Calculated properties

Within HSE06 hybrid DFT, CoGa2O6 (Pnnm) is found to have a maximum local spin moment of 0.790 μB. O6RuSrTe (P312) (ε_biax = -2.25% in the (0001) plane, all other strains zero) was studied in SCAN, where its maximum local spin moment equals 1.488 μB. CsS2Tm (R-3m) (ε_biax = +2% in the (0001) plane, all other strains zero) was studied in r2SCAN meta-GGA, where its maximum local spin moment equals 1.827 μB. C2MnN2S2 (C2/m) (120° spin spiral) was studied in HSE06+D3(BJ), where its maximum local spin moment equals 4.479 μB and its energy relative to the ferromagnetically initialized state equals -32.50 meV per Mn atom. Experiment gives C2MnN2S2 (C2/m) an ordered moment of 4.02 μB (for Mn, at 1.5 K, by neutron diffraction, on a powder). Within HSE06 hybrid DFT, AcCuF6 (R-3m) (remark: not the ground state) is found to have a maximum local spin moment of 1.223 μB. Within optB86b-vdW, Mg2N4PTi (Fmm2) is found to have a maximum local spin moment of 0.517 μB. Within rVV10+SOC, CsOsBr6 (R-3m) (at 1 GPa) is found to have a maximum local spin moment of 1.670 μB and a largest magnitude of the atomic orbital moment μL of 0.012 μB. K2FeO4 (Cmcm) was studied in PBE0, where its maximum local spin moment equals 1.536 μB. Within TM, CrSbZr (Pnma) ([010] axis strained by +1.6%, remaining dimensions unchanged) is found to have a maximum local spin moment of 3.060 μB. Mn3Cu11 (C2/m) was studied in DFT (PBEsol), where its maximum local spin moment equals 3.476 μB. Na2CaMnP2O8 (P-3m1) was studied in PBEsol+SOC, where its maximum local spin moment equals 4.483 μB and its largest magnitude of the atomic orbital moment μL equals 0.000 μB. chromium thiochloride (P3m1) (P = 4 GPa) was studied in HSE06 hybrid DFT, where its maximum local spin moment equals 2.812 μB. In2Pu (Cmmm) (+1.5% biaxial strain parallel to (100)) was studied in HSE06 hybrid DFT (remark: not the ground state; doubtful: the result may have an error that comes from the set-up or the analysis), where its maximum local spin moment equals 5.027 μB. Within AM05, PbReF6 (R-3m) is found to have a maximum local spin moment of 1.403 μB. Within DFT (PBEsol), CrMg6 (Fm-3m) (remark: not the ground state) is found to have a maximum local spin moment of 3.463 μB and a ν_VRH of 0.270. Al4CdCoO8 (F-43m) was studied in DFT (PBEsol), where its maximum local spin moment equals 2.445 μB.